First-principles data

[PBEsol] delafossite ScCuO2 (R-3m) (remark: without LO-TO splitting): highest zone-center phonon = 693 cm-1
[PET-MAD-S 1.6 (machine-learned potential)] cubic Rb2S, +0.75% uniaxial strain along [001]: volume = 39.0 Å³/atom [measured: unstrained Rb2S (Fm-3m): volume 37.31 Å³/atom (diffraction)]
[PBEsol] half-Heusler TiNiSi: hole mass (harmonic mean over directions) = 1.149 m_e, shear modulus (Hill average) = 100.1 GPa, Young's modulus (Hill average) = 251.2 GPa, elastic constant C11 = 288.4 GPa, elastic constant C12 = 111.5 GPa
[PBEsol] IrCu (P-6m2): lattice constant a = 2.653 Å, lattice constant c = 4.270 Å, density = 16.32 g/cm³, mean distance to the nearest neighbour = 2.628 Å
[PBEsol] TiNbMoRh (F-43m): volume = 15.3 Å³/atom
[LDA (VWN)] hexagonal MgB2: density of states within about 0.2 eV of the Fermi level = 0.234 states/eV per atom, mean Fermi velocity = 8.397 10⁵ m/s
[revPBE] zincblende GaP (F-43m), +1.2% biaxial strain in the (001) plane: hole mass (harmonic mean over directions) = 0.213 m_e [measured: unstrained GaP (F-43m): hole mass 0.6 m_e (single value)]
[PBE] fcc Ir (Fm-3m), +2.4% uniaxial strain along [001]: density of states within about 0.2 eV of the Fermi level = 0.976 states/eV per atom, mean Fermi velocity = 7.586 10⁵ m/s, Drude plasma energy (mean over directions) = 10.33 eV, Drude plasma energy (in the basal plane) = 10.29 eV, Drude plasma energy (along c) = 10.43 eV, resistivity times mean free path, ρλ (mean over directions) = 3.751 10⁻¹⁶ Ω m² [measured: Ir (Fm-3m): product of resistivity and mean free path 3.8 10⁻¹⁶ Ω m² (film, 295 K, by Fuchs' model, Fuchs-Sondheimer fit of resistivity against thickness)]
[HSE06] 2H-CuAlO2 (P63/mmc): calculated smallest direct gap = 3.969 eV
[PBEsol on HSE06 bands + SOC] B2PSb (R3m): electron mobility at 300 K (mean over directions) = 565.8 cm²/(V s), electron mobility at 300 K (in the basal plane) = 548.1 cm²/(V s), electron mobility at 300 K (along c) = 601.1 cm²/(V s), electron mobility at 300 K (in the strained plane, on average) = 548.1 cm²/(V s), electron mobility at 300 K (normal to the strained plane) = 601.1 cm²/(V s)
[HSE06@PBE] cristobalite-like BPO4, +3% biaxial strain in the (100) plane: calculated band gap = 9.16 eV
[MACE-MPA-0 (machine-learned potential)] TiSiC2 (P3m1): shear modulus (Hill average) = 54.46 GPa, Young's modulus (Hill average) = 146.2 GPa, elastic constant C11 = 284.9 GPa, elastic constant C12 = 125.8 GPa, elastic constant C13 = 134.9 GPa, elastic constant C33 = 142.6 GPa
[PBEsol] Cu2PdH2 (I4/mmm): volume = 8.6 Å³/atom
[LDA] TaSiC2 (P3m1): formation energy = 0.12 eV/atom
[Stillinger-Weber (force field)] zincblende ZnTe, -0.8% biaxial strain in the (001) plane: volume = 28.2 Å³/atom [measured: unstrained ZnTe (F-43m): volume 28.22 Å³/atom (diffraction)]
[optB86b-vdW] α-B (R-3m): volume = 7.2 Å³/atom [measured: volume 7.32 Å³/atom (diffraction)]
[Stillinger-Weber (force field)] hawleyite (CdS), +3.6% uniaxial strain along [111]: volume = 25.4 Å³/atom [measured: unstrained CdS (F-43m): volume 24.81 Å³/atom (diffraction)]
[PET-OMAD-S (machine-learned potential)] ordered LaSb0.5P0.5 (P4/mmm): volume = 30.7 Å³/atom
[PBE+SOC] PtCu (I41/amd): calculated band gap = 0.00 eV
[PBEsol] NaInSe2 (R-3m), -2.4% biaxial strain in the (0001) plane: transverse speed of sound in a polycrystal = 2.284 km/s, elastic Debye temperature = 266.0 K
[PBEsol] Ti2Ag (I4/mmm), +3% biaxial strain in the (001) plane: resistivity times mean free path, ρλ (in the basal plane) = 18.72 10⁻¹⁶ Ω m², resistivity times mean free path, ρλ (along c) = 11.68 10⁻¹⁶ Ω m², energy relative to the unstrained cell = 6.301 meV/atom, mean in-plane stress, positive in tension = 2.439 GPa
[rev-vdW-DF2] AlBN2 (Cm), +0.5% biaxial strain in the (001) plane: lattice constant a = 5.702 Å, lattice constant b = 2.736 Å, lattice constant c = 4.845 Å, density = 2.978 g/cm³, mean distance to the nearest neighbour = 1.594 Å, shortest distance from Al to its first shell of neighbours = 1.855 Å
[LDA] RuIrAgCu (P3m1): calculated band gap = 0.00 eV
[PBEsol] Sr2PI (R-3m): lowest optical phonon at the zone centre (negative if imaginary) = 62.14 cm⁻¹, mean lattice thermal conductivity at 300 K = 1.794 W/(m K), lattice thermal conductivity across the c axis at 300 K = 2.067 W/(m K), lattice thermal conductivity along the c axis at 300 K = 1.247 W/(m K), mean lattice thermal conductivity at 300 K with a single isotope of each element = 1.796 W/(m K)
[GW (G0W0 from PBE)] 2H-AlN, at 4 GPa: calculated smallest direct gap = 5.989 eV [measured: AlN (wurtzite, P63mc) at ambient pressure: band gap 6.2 eV (300 K, direct)]
[PBEsol on HSE06 bands + SOC] Sc4C3 (R-3m): electron mobility at 300 K (mean over directions) = 53.99 cm²/(V s), electron mobility at 300 K (in the basal plane) = 65.55 cm²/(V s), electron mobility at 300 K (along c) = 30.86 cm²/(V s), hole mobility at 300 K (mean over directions) = 59.72 cm²/(V s), hole mobility at 300 K (in the basal plane) = 80.41 cm²/(V s), hole mobility at 300 K (along c) = 18.34 cm²/(V s)
[PBEsol] L12 TiRh3 (remark: without LO-TO splitting): highest zone-center phonon = 226 cm-1
[PBEsol] vacancy-ordered double perovskite Rb2PtCl6 (Fm-3m): shear modulus (Hill average) = 8.03 GPa, Young's modulus (Hill average) = 20.24 GPa, elastic constant C11 = 22.49 GPa, elastic constant C12 = 9.79 GPa, elastic constant C44 = 9.40 GPa
[PET-OMat-S (machine-learned potential)] GaBP2 (P3m1): elastic constant C44 = 68.48 GPa, Poisson's ratio (Hill average) = 0.208, Vickers hardness (empirical estimate) = 11.16 GPa, longitudinal speed of sound in a polycrystal = 7.370 km/s, transverse speed of sound in a polycrystal = 4.474 km/s, elastic Debye temperature = 583.9 K
[PET-OMat-S (machine-learned potential)] KLiTe (P4/nmm): volume = 30.4 Å³/atom [measured: volume 30.12 Å³/atom (diffraction)]
[PBEsol] ordered Ga0.5Al0.5As (P3m1), at 4 GPa: lattice constant a = 3.944 Å, lattice constant c = 6.495 Å, density = 4.680 g/cm³, mean distance to the nearest neighbour = 2.419 Å, shortest distance from Ga to its first shell of neighbours = 2.424 Å, longest distance from Ga to its first shell of neighbours = 2.430 Å
[PBEsol] delafossite CuInO2 (R-3m): bulk modulus = 137 GPa